Simulation summary

At the r²SCAN level, La₂Mg₃Ge₃ (lanthanum magnesium germanide) (Im3̄m) (spin-unpolarized) shows a cell volume per atom of 25 Å³/atom.
According to r²SCAN, LaYMo₂N₆ (lanthanum yttrium molybdenum nitride) (P1) has a cell volume per atom of 17 Å³/atom.
At the r2SCAN+rVV10 level, B12 S12 Se6 (R3̄) shows a cell volume per atom of 19 Å³/atom.
At the r²SCAN level, intermetallic Ca₃RuCu₂ (I4₁/amd) shows a cell volume per atom of 24 Å³/atom.
At the r²SCAN level, TiSi (titanium silicide) (P2₁3) shows a cell volume per atom of 15 Å³/atom.
At the r2SCAN+rVV10 level, BiScSnO₅ (bismuth scandium tin oxide) (Pna2₁) shows a cell volume per atom of 13 Å³/atom.
At the r2SCAN+rVV10 level, RuSb (ruthenium antimonide) (Pnma) (spin-unpolarized) shows a cell volume per atom of 18 Å³/atom. When RuSb (Pnma) is measured, the volume is 18.15 Å³/atom (diffraction).
According to r²SCAN, α-cristobalite GaPO₄ has a cell volume per atom of 14 Å³/atom. As measured, GaPO4 (C2221) has a volume of 13.89 Å³/atom (diffraction).
According to HSE06, S1 Se7 Zn8 (C2) has a cell volume per atom of 23 Å³/atom.
According to r²SCAN, La₃O₄ (lanthanum oxide) (P3̄m1) has a cell volume per atom of 18 Å³/atom.
According to r2SCAN+rVV10, BPO4 (P42/m) has a cell volume per atom of 10 Å³/atom. Experiment gives BPO4 (P3121) a volume of 9.48 Å³/atom (diffraction).
At the r²SCAN level, Zn₃Be₂O₅ (zinc beryllium oxide) (Pmmm) shows a cell volume per atom of 10 Å³/atom.
At the r²SCAN level, intermetallic RaAg₂Au₄ (Pmc2₁) shows a cell volume per atom of 22 Å³/atom.
According to r2SCAN+rVV10, As4 In5 P1 (I4/m) has a cell volume per atom of 22 Å³/atom.
According to r²SCAN, VNiC (P-1) has a cell volume per atom of 10 Å³/atom.
At the r2SCAN+U level, Cr2 Li1 Nb1 O8 V1 (Cc) shows a cell volume per atom of 11 Å³/atom.
At the r2SCAN+U level, Ca4V3O7 (R-3m) shows a cell volume per atom of 12 Å³/atom.
According to r²SCAN, La₄O₅ (lanthanum oxide) (P3̄m1) has a cell volume per atom of 18 Å³/atom.
At the r²SCAN level, Rh₂Nb₄O₁₅ (rhodium niobium oxide) (C2/c) shows a cell volume per atom of 12 Å³/atom.
At the r2SCAN+rVV10 level, Zr₂SnS₆ (zirconium tin sulfide) (C2/m) shows a cell volume per atom of 24 Å³/atom.
According to r2SCAN+rVV10, PtP₂ (platinum phosphide) (R3̄m) has a cell volume per atom of 17 Å³/atom. As measured, PtP2 (Pa-3) has a volume of 15.40 Å³/atom (diffraction).
According to r2SCAN+rVV10, TiTe (Pnma) has a cell volume per atom of 22 Å³/atom. In the lab, TiTe (P63/mmc) shows a volume of 20.34 Å³/atom (diffraction).
At the r2SCAN+rVV10 level, Mg1 O5 Sb1 Sc1 (C2/c) shows a cell volume per atom of 11 Å³/atom.
According to r²SCAN, BaCu₂O₄ (barium copper oxide) (P4/mnc) (spin-unpolarized) has a cell volume per atom of 16 Å³/atom.